When PbSn3S8 (Cmmm, #65) is calculated with r²SCAN, the density of states within about 0.4 eV of the Fermi energy is 0.187 states/eV per atom.

We ran WC on L10 iron platinum (P4/mmm, #123) and found that its density of states within about 0.2 eV of the Fermi energy is 0.633 states/eV per atom, its average electron speed at the Fermi level is 5.277 10⁵ m/s, its spin polarization P close to the Fermi level is -37.00 % and its highest spin moment of any atom is 2.914 Bohr magnetons. Experimentally, it has an ordered moment of 2.8 μB (for Fe, by neutron diffraction, on a bulk sample).

We ran LDA on GaAlNAs (P3m1) and found that its density of states within about 0.2 eV of the Fermi energy is 0.151 states/eV per atom and its average electron speed at the Fermi level is 4.187 10⁵ m/s.

When gold(I) bromide (P42/ncm, #138) is calculated with LDA, the elastic stiffness coefficient c33 is 27.36 GPa, the elastic stiffness coefficient c44 is 8.06 GPa and the Poisson's ratio (Hill) is 0.335.

When W2TaSi3 (Cm, #8) is calculated with PET-OMAD-S (machine-learned potential), the lowest q = 0 optical phonon frequency ν_opt (minus sign if imaginary) is 124.7 1/cm.

When cubic zinc selenide (biaxially strained by +1.5% in the (001) plane) is calculated with HSE06@PBE, the theoretical electronic band gap is 2.25 eV. Experiment gives unstrained ZnSe (zincblende, F-43m) a band gap of 2.82 eV (direct).

When MgCdGa4O8 (F-43m, #216) (ε = +2% along [110], all other strain components zero) is calculated with AM05, the theoretical electronic band gap is 2.16 eV.

When FeTi (Pm-3m) is calculated with PET-OMat-S (machine-learned potential), the bulk modulus is 183 GPa.

When ZrHf2IrSi4 (Pm, #6) is calculated with GGA-PBEsol, the average distance from the Hf site to the atoms in its nearest-neighbour shell is 2.951 Å.

When a sheet of W3S5Te is calculated with LDA (remark: doubtful), the electron affinity is 3.24 eV.

We ran PBE+D3(BJ) on NbMo3S8 (P-6m2) (-1.5% biaxial strain in the (0001) plane) and found that its density of states within about 0.4 eV of the Fermi energy is 0.189 states/eV per atom, its energy relative to the unstrained structure is 7.474 meV/atom and its average in-plane stress (tensile positive) is -4.392 GPa.

When Na2LiSb3S6 (P2/m) is calculated with PET-MAD-S 1.6 (machine-learned potential) (remark: without LO-TO splitting), the highest phonon wavenumber at q = 0 (without LO–TO splitting) is 341 1/cm.

We ran PET-MAD-S 1.6 (machine-learned potential) on arsenopyrite-type RuSbS (+0.75% strain applied along the [010] axis) and found that its average volume per atom is 18.6 Å^3/atom.

When Ru2RhNiAl4 (R-3m, #166) is calculated with SCAN, the density of states within about 0.2 eV of the Fermi energy is 0.177 states/eV per atom.

When Cr3MnSi4 (R3, #146) (biaxially strained by -1.6% in the (0001) plane) is calculated with GGA-PBE (remark: doubtful), the highest spin moment of any atom is 0.575 Bohr magnetons.

We ran GGA-PBE on Ni2GaSb (Pmn21) and found that its density of states within about 0.2 eV of the Fermi energy is 0.315 states/eV per atom.

When In3GaTeSe3 (P3m1, #156) is calculated with PBE+rVV10L (remark: doubtful: the gap is so narrow that the bands may be crossed or inverted), the theoretical minimum vertical band gap is 0.082 eV.

When a sheet of V2Cl3Br3 is calculated with GGA-PBE (remark: without LO-TO splitting), the highest phonon wavenumber at q = 0 (without LO–TO splitting) is 325 1/cm.

When LaLuTi2O6 (P4/mmm, #123) is calculated with GGA-PBE, the average volume per atom is 11.9 Å^3/atom.

We ran r²SCAN on Pb2SrTi3O9 (Amm2) and found that its average volume per atom is 12.4 Å^3/atom.

We ran PBE+D3(BJ) on ScNbAs2Cl2 (P-6m2) and found that its average volume per atom is 19.9 Å^3/atom.

We ran rev-vdW-DF2 on Mo3ReS8 (P-6m2, #187) (biaxially strained by -2.4% in the (0001) plane) and found that its density of states within about 0.4 eV of the Fermi energy is 0.235 states/eV per atom.

When RuCo2Si6 (P-3m1, #164) (-1.5% strain applied along the [0001] axis) is calculated with GGA-PBEsol, the density of states within about 0.2 eV of the Fermi energy is 0.365 states/eV per atom, the energy relative to the unstrained structure is 1.953 meV/atom and the uniaxial stress σ (positive in tension) is -3.003 GPa.

When Nb3ZrO8 (Cmmm) (+1.2% biaxial strain in the (010) plane) is calculated with r²SCAN, the average volume per atom is 10.6 Å^3/atom.

When Sc2TaNbSe6 (R3, #146) is calculated with GGA-PBEsol, the theoretical electronic band gap is 0.00 eV.

We ran PET-OMat-S (machine-learned potential) on Nb2ZrTi2N5 (Cm, #8) and found that its GH is 127.5 GPa, its modulus of elasticity (Hill average) is 329.1 GPa, its Poisson's ratio (Hill) is 0.291, its polycrystalline longitudinal sound velocity is 7.949 km/s, its polycrystalline shear wave velocity is 4.316 km/s and its θD from elastic constants is 649.7 K.

When MgLi2 (Fd-3m, #227) (biaxially strained by +2% in the (001) plane) is calculated with r²SCAN (remark: without LO-TO splitting), the highest phonon wavenumber at q = 0 (without LO–TO splitting) is 491 1/cm.

We ran Tersoff (force field) on Ge (P43212) (-1.2% uniaxial strain along [110]) and found that its energy relative to the unstrained structure is 0.640 meV/atom and its uniaxial stress σ (positive in tension) is -0.780 GPa.

When TaWS2Se2 (P-6m2) (+3% biaxial strain in the (0001) plane) is calculated with PBE+D3(BJ), the density of states within about 0.2 eV of the Fermi energy is 0.457 states/eV per atom, the energy relative to the unstrained structure is 25.31 meV/atom and the average in-plane stress (tensile positive) is 6.654 GPa.

We ran LDA on Au2SbBi (P4/mmm, #123) and found that its average volume per atom is 22.4 Å^3/atom.

We ran GGA-PBEsol on ordered Ge0.75Si0.25 (P3m1, #156) (-0.5% strain applied along the [0001] axis) and found that its average volume per atom is 21.9 Å^3/atom.

When PtNiGeSi (P21, #4) (ε = -2.25% along [100], all other strain components zero) is calculated with GGA-PBE, the mean nearest-neighbor separation is 2.410 Å, the minimum distance from Ni to its nearest neighbors is 2.394 Å and the longest Ni bond length in the first coordination shell is 3.039 Å.